formula, symmetry, case, theory, remark, result, experiment
ZrPt2Si2, "I4/mmm, No. 139", keeping the ZrNi2Si2 lattice, MS1, -, "near-Fermi-level density of states (DOS, window half-width ≈ 0.2 eV) 0.537 states/eV per atom", -
Mn2MoN, "R-3m, No. 166", -, HSE06, not the ground state, magnetization M 1.4 μB per atom, -
Sr2SnF8, C2/m, -, r2SCAN, -, median of the optical transition energies 14.24 eV, -
In3NAs2, "P3m1, No. 156", -, PBEsol, -, "near-Fermi-level density of states (DOS, window half-width ≈ 0.4 eV) 0.135 states/eV per atom", -
Sr4Te3, "R-3m, No. 166", uniaxial strain ∥ [1-100]: -1.6%, r2SCAN+D3(BJ)-ATM, -, strain energy per atom 1.223 meV atom⁻¹; uniaxial stress σ (positive in tension) -0.606 GPa, -
Gd2MoO6, "I-42m, No. 121", at p = 16 GPa, PBEsol+SOC, -, maximum site-projected spin moment 6.729 μB; maximum on-site orbital magnetic moment (absolute value) 0.014 μB, -
RuPtCuAl, "F-43m, No. 216", -, MVS, -, mean carrier speed at the Fermi energy 3.332 10⁵ m/s, -
SrB6, "Pm-3m, No. 221", -, PBEsol, -, E_form -0.4 eV atom⁻¹, formation enthalpy -50.4 kcal/mol (298 K)
BiAs7S12, "Pm, No. 6", (010) in-plane biaxial strain of -1.6%, r2SCAN+D3(BJ), -, a-axis length 10.83 angstrom; b-axis lattice constant 3.606 angstrom; c-axis length 11.17 angstrom; crystallographic density Dx 4.259 g/cc; average distance from each atom to its closest neighbor 2.318 angstrom; minimum first-shell distance around As 2.252 angstrom, -
PtAgCuAl, "Pmmm, No. 47", (001) in-plane biaxial strain of +0.8%, r2SCAN, -, calculated bandgap 0.0 eV, -
MgZrCo2, "Fm-3m, No. 225", -, PBEsol, -, "near-Fermi-level density of states (DOS, window half-width ≈ 0.2 eV) 0.412 states/eV per atom; mean carrier speed at the Fermi energy 3.416 10⁵ m/s", -
MoPSb, "Cmc2_1, No. 36", -, revTPSS, -, calculated bandgap 0.0 eV, -
V2CrMn, Fm-3m, -, HSE06, -, calculated bandgap 0.0 eV, -
LuYAsSb, R3m, on the lattice of LaYAsSb, r2SCAN, -, K0 43 GPa, -
PdNi2InSb, P3m1, +3% biaxial strain in the (0001) plane, MACE-MPA-0 (machine-learned potential), -, strain energy per atom 21.24 meV atom⁻¹; mean in-plane stress σ∥ (positive = tensile) 6.368 GPa, -
C18H16Cl2N4Pd, P-1, at 1 GPa, EV93, -, calculated direct band gap 2.621 eV, -
Hf3Cr2C4N, "R3m, No. 160", -, r2SCAN, -, calculated bandgap 0.0 eV, -
Al4P2AsSb, "P3m1, No. 156", -, PET-OMat-S (machine-learned potential), -, elastic stiffness constant C44 31.87 GPa; ν (Hill average) 0.271; Vickers hardness HV from an empirical formula 5.360 GPa; longitudinal sound velocity vl (polycrystalline) 5.923 km/s; polycrystalline shear wave velocity 3.321 km/s; Debye characteristic temperature from elastic data 383.4 K, -
CaNiO3, "P6_3mc, No. 186", -, HSE06, -, calculated bandgap 3.1 eV, -
Ca2MnS3, C2/m, -, HSE06, -, magnetization M 0.0 μB per atom, -
SnAu2F8, "P-1, No. 2", -, HSE06+D3(BJ), -, calculated bandgap 3.0 eV, -
Mn3Co2, "C2/c, No. 15", -, MACE-MPA-0 (machine-learned potential), -, K0 184 GPa, -
C16H22Br6F2N2Sn, "P-1, No. 2", -, LDA, -, volume per atom 11 Å3/atom, "volume 12.91 Å³/atom (296 K, diffraction)"
Nb5WC3N3, "P3m1, No. 156", -, r2SCAN, -, volume per atom 11 Å3/atom, -
Co3Ni3Pd2, "Pmmm, No. 47", -, EAM (force field), -, volume per atom 12 Å3/atom, -
Ir3CuAl6, P3m1, +2% biaxial strain in the (0001) plane, optB88-vdW, -, "near-Fermi-level density of states (DOS, window half-width ≈ 0.2 eV) 0.430 states/eV per atom", -
KSbF6, "Fm-3m, No. 225", -, PBEsol, -, a-axis length 9.049 angstrom; crystallographic density Dx 2.464 g/cc; average distance from each atom to its closest neighbor 1.995 angstrom; minimum first-shell distance around F 1.906 angstrom; longest F–X distance (X = first-shell neighbor) 1.906 angstrom, "KSbF6 (cubic, Ia-3): density 3.457 g/cm³"
MgZnC, P4222, -, mBJ, -, onset energy of strong light absorption (abs. coeff. 10/μm) 2.488 eV; reflectance at 589 nm 27.90 %; n at 589 nm 3.209; extinction coefficient κ (λ = 589 nm) 0.299; n at 193 nm 2.326; extinction coefficient κ (λ = 193 nm) 2.148, -
Y2Ru3Cu, "R-3m, No. 166", -, HSE06, -, "near-Fermi-level density of states (DOS, window half-width ≈ 0.2 eV) 0.509 states/eV per atom", -
CdFeC2O6, "R-3, No. 148", alternating spin-up and spin-down (10-10) planes, HSE06, -, magnetization M 0.0 μB per atom, -
K2PdHg2Cl8, C2/m, +3% biaxial strain in the (100) plane, sX-LDA, -, calculated bandgap 3.4 eV, -
Pt3IrGe4, "C2/m, No. 12", -, MVS, -, "near-Fermi-level density of states (DOS, window half-width ≈ 0.2 eV) 0.298 states/eV per atom", -